Simulation summary

ZrB12 (Fm-3m), +1.2% biaxial strain in the (111) plane / r2SCAN meta-GGA / theoretical band gap 0.00 eV; vs observed: unstrained ZrB12 (Fm-3m): band gap 0 eV (a metal, no gap)
CH2ClI (Pna21) / PBEsol+D3(BJ) / mean electron mass 1.63 m_e
BaSrMnVO6 (F-43m, cubic) / GGA-PBEsol / energy of formation -2.59 eV/atom
C6H4N2Se (P21/c, monoclinic), under 3 GPa / rVV10 (remark: without LO-TO splitting) / top optical phonon 3148 cm-1
BaCaSbH (P63mc, hexagonal) / MACE-MPA-0 (machine-learned potential) / volume 32.9 Å³/atom
Nb-W-Mo compound Nb2W3Mo4 (P-3m1, trigonal) / MACE-MPA-0 (machine-learned potential) / energy of formation -0.09 eV/atom
cubic ZnTe, shear strain of +3.38% between the [110] and [001] directions / SG4 / hole mass (harmonic mean over directions) 0.199 m_e / energy relative to the unstrained cell 3.079 meV/atom / shear stress 1.054 GPa; vs observed: unstrained ZnTe (F-43m): hole mass 0.65 m_e (298 K)
α-MoO3 (Pnma, orthorhombic), +1.6% (100) biaxial strain, out-of-plane dimension fixed / DSH / theoretical smallest direct gap 5.163 eV; vs observed: MoO3 (orthorhombic alpha-MoO3, Pnma): smallest direct gap 3.2 eV (nanostructure, diffuse reflectance spectroscopy)
CO2 (Pbcn, orthorhombic) / HSE06+D3 / mean electron mass 0.71 m_e
GdVO4 (I41/amd), -2.4% uniaxial strain along [001] / GGA-PBEsol / lattice constant a 7.242 Å / lattice constant c 6.149 Å / density 5.606 g/cm³ / mean distance to the nearest neighbour 1.812 Å / shortest distance from Gd to its first shell of neighbours 2.340 Å / longest distance from Gd to its first shell of neighbours 2.402 Å; vs observed: unstrained GdVO4 (I41/amd): a = 7.18, c = 6.33 Å (powder XRD), density 5.47 g/cm³ (single crystal)
CaZnPH (R-3m, rhombohedral) / GGA-PBEsol / elastic Debye temperature 488.8 K
Pb3SnSeSTe2 (Pm, monoclinic), Pm ordering, 40% unlike pairs / r2SCAN meta-GGA / energy of formation -0.50 eV/atom
ordered MgSb0.5As1.5 (Cmc21, orthorhombic), under 0.5 GPa / HSE06 hybrid DFT / lattice constant a 12.83 Å / lattice constant b 7.356 Å / lattice constant c 6.930 Å / density 4.013 g/cm³ / mean distance to the nearest neighbour 2.569 Å / shortest distance from Sb to its first shell of neighbours 2.536 Å
COTe (R3m, rhombohedral), +2% [11-20] uniaxial strain / rVV10 (remark: doubtful) / hole mass (harmonic mean over directions) 1.419 m_e
Mo5Cr3 (P4/mmm) / PET-OMat-S (machine-learned potential) / lowest optical phonon at the zone centre (negative if imaginary) 75.63 cm⁻¹
ordered In0.25Ga0.75P (P3m1, trigonal) / GAM / theoretical smallest direct gap 1.377 eV
KInC2O6 (R-3, rhombohedral) / HSE06 hybrid DFT (remark: doubtful) / hole mass (harmonic mean over directions) 3.455 m_e
Ti-Ni compound TiNi5 (C2/m, monoclinic) / optB86b-vdW / theoretical band gap 0.00 eV
Zr4GeC2Se (P-6m2, hexagonal) / HSE06 hybrid DFT / energy of formation -1.17 eV/atom
MgLa2MoO6 (R-3) / r2SCAN+SOC / density of states within about 0.2 eV of the Fermi level 0.440 states/eV per atom / largest spin moment on one atom 1.591 μB / largest orbital moment on one atom, in size 0.151 μB
Co-Cu-In compound Co2CuIn (P4/mmm, tetragonal) / r2SCAN meta-GGA / density 9.043 g/cm³ / mean distance to the nearest neighbour 2.591 Å / lattice constant a 3.664 Å / lattice constant c 4.052 Å / mean distance from the Co site to its 12 nearest neighbours 2.685 Å
K2PdF3Cl (Amm2, orthorhombic) / SCAN / onset of strong absorption (10 per μm) 4.705 eV / reflectance at 589 nm 7.367 % / refractive index at 589 nm 1.745 / extinction coefficient at 589 nm 0.010 / refractive index at 193 nm 1.505 / extinction coefficient at 193 nm 1.049
lead mercury telluride (Pb3HgTe4) (P1, triclinic), P1 ordering, 46% unlike pairs / HSE06 hybrid DFT (remark: doubtful: it includes the strain energy of another functional's geometry) / energy relative to the C2/m order 2.672 meV/atom
palladium platinum silicide (PdPt3Si8) (Pm-3m, cubic) / r2SCAN meta-GGA / reflectance at 589 nm 35.05 % / extinction coefficient at 589 nm 1.224 / extinction coefficient at 193 nm 1.864
C2Cl4N3P (Cmcm) / HSE06+D3 / longest distance from P to its first shell of neighbours 1.608 Å
Hf-Co-Ga compound HfCo2Ga (Pm-3m, cubic) / GGA-PBEsol / net moment 0.28 μB/atom; vs observed: HfCo2Ga (Heusler): saturation moment per atom 0.15 μB
Ni-Au-Ag-In compound NiAu2AgIn2 (R3m, rhombohedral) / BLYP / density of states within about 0.2 eV of the Fermi level 0.517 states/eV per atom
silver copper sulfide (AgCuS) (Cmcm, orthorhombic), under biaxial strain of -1% in the (001) plane / r2SCAN meta-GGA / lattice constant a 3.896 Å / lattice constant b 6.698 Å / lattice constant c 8.350 Å / density 6.202 g/cm³ / mean distance to the nearest neighbour 2.304 Å / shortest distance from S to its first shell of neighbours 2.235 Å; vs observed: AgCuS (Cmcm): a = 4.06, b = 6.66, c = 7.99 Å (diffraction, on the paper's own axes); unstrained AgCuS (stromeyerite, Cmcm): density 6.26 g/cm³
wurtzite-stannite Cu2CdGeS4 (Pmn21, orthorhombic), +0.8% [001] uniaxial strain / r2SCAN meta-GGA / volume 19.9 Å³/atom; vs observed: unstrained Cu2CdGeS4 (Pmn21): volume 19.85 Å³/atom (diffraction)
Fe7Co2 (P-3m1) / EAM (force field) / bulk modulus 180 GPa
Ti2W2Co2NiPt (Cmmm, orthorhombic), under biaxial strain of +1% in the (001) plane / mBEEF / density of states within about 0.2 eV of the Fermi level 0.879 states/eV per atom
ordered HfGe0.5Si0.5O4 (I-4, tetragonal) / HSE06 hybrid DFT / theoretical smallest direct gap 6.617 eV